DFT results

At the HSE06@PBE level, epsilon-InSe [P-6m2] (-2.4% biaxial strain in the (0001) plane) shows a theoretical bandgap energy of 1.37 eV. In experiments on unstrained InSe (P-6m2), the band gap is 1.31 eV (4 K, near-band-edge photoluminescence peak). According to r2SCAN meta-GGA, Li2NbBiS6 [R-3] has a theoretical bandgap energy of 0.00 eV.